First-principles data

Hf2Ge [I4/mcm], +0.5% uniaxial deformation along [110]
functional: PBEsol
remark: without LO-TO splitting
highest optical phonon frequency at Γ: 259 cm-1

TiAl [P4/mmm], in the MnAl lattice
functional: MACE-MPA-0 (machine-learned potential)
remark: without LO-TO splitting
highest optical phonon frequency at Γ: 414 cm-1

stolzite (PbWO4), I41/a starting geometry
functional: r2SCAN
remark: without LO-TO splitting
highest optical phonon frequency at Γ: 918 cm-1
experimental value: highest zone-centre phonon = 906 cm⁻¹ (scheelite, 300 K, Raman scattering)

YCu4Zn2 [I4/mmm], +2.25% biaxial strain in the (001) plane, other dimensions held
functional: PBEsol
remark: without LO-TO splitting
highest optical phonon frequency at Γ: 267 cm-1

PtPd2 [P-3m1], +2% biaxial strain in the (0001) plane
functional: PBEsol
remark: without LO-TO splitting
highest optical phonon frequency at Γ: 209 cm-1

Zr6AlGa2N3 [C2/m]
functional: r2SCAN
remark: without LO-TO splitting
highest optical phonon frequency at Γ: 509 cm-1

Mn2N [P63/mmc]
functional: HSE06
remark: without LO-TO splitting
highest optical phonon frequency at Γ: 637 cm-1

beta-cristobalite SiO2 [I-42d], shear strain of +1.2% between the [110] and [001] directions
functional: PBEsol
remark: without LO-TO splitting
highest optical phonon frequency at Γ: 1110 cm-1
experimental value: unstrained SiO2 (P42/mnm): highest zone-centre phonon = 966.2 cm⁻¹ (Raman)

Se [Cmcm]
functional: HSE06+D3
remark: without LO-TO splitting
highest optical phonon frequency at Γ: 408 cm-1
experimental value: Se (P3221): highest zone-centre phonon = 237 cm⁻¹ (Raman-active A1 mode)

MgCd3O4 [P-43m]
functional: HSE12
remark: without LO-TO splitting
highest optical phonon frequency at Γ: 511 cm-1

RhPt2Cu [Pmmm], on the lattice of CoPt2Cu
functional: PBEsol
remark: without LO-TO splitting
highest optical phonon frequency at Γ: 260 cm-1

NbSe2 [P4_2/mnm], at 2.5 GPa
functional: SevenNet-0 (machine-learned potential)
remark: without LO-TO splitting
highest optical phonon frequency at Γ: 267 cm-1

In5AlN6 [P31m]
functional: PBEsol
remark: without LO-TO splitting
highest optical phonon frequency at Γ: 655 cm-1

RhPtZnGa [Pmmm]
functional: PET-MAD-S 1.6 (machine-learned potential)
remark: without LO-TO splitting
highest optical phonon frequency at Γ: 227 cm-1

In2Al3N5 [R3m], at 20 GPa
functional: PBEsol
remark: without LO-TO splitting
highest optical phonon frequency at Γ: 921 cm-1

Ca2IrO3 [Immm]
functional: HSE06
remark: without LO-TO splitting
highest optical phonon frequency at Γ: 849 cm-1

VCoGe [P6_3/mmc], (0001) plane strained biaxially by -2.4%
functional: PET-OMAD-S (machine-learned potential)
remark: without LO-TO splitting
highest optical phonon frequency at Γ: 338 cm-1

Ba2SrNAs [P4/mmm]
functional: r2SCAN
remark: without LO-TO splitting
highest optical phonon frequency at Γ: 159 cm-1

PtPdAgIn [Pmmm]
functional: r2SCAN
remark: without LO-TO splitting
highest optical phonon frequency at Γ: 186 cm-1

α-CdSO4, at 4 GPa
functional: r2SCAN
remark: without LO-TO splitting
highest optical phonon frequency at Γ: 1129 cm-1

FeCo4Pd [P2/m]
functional: PBEsol
remark: without LO-TO splitting
highest optical phonon frequency at Γ: 306 cm-1

InAl3P4 [Cm]
functional: PET-OMAD-S (machine-learned potential)
remark: without LO-TO splitting
highest optical phonon frequency at Γ: 435 cm-1

Cr4In [I4/m]
functional: LDA
remark: without LO-TO splitting
highest optical phonon frequency at Γ: 318 cm-1

Al3Co2 [P-3m1]
functional: AM05
remark: without LO-TO splitting
highest optical phonon frequency at Γ: 402 cm-1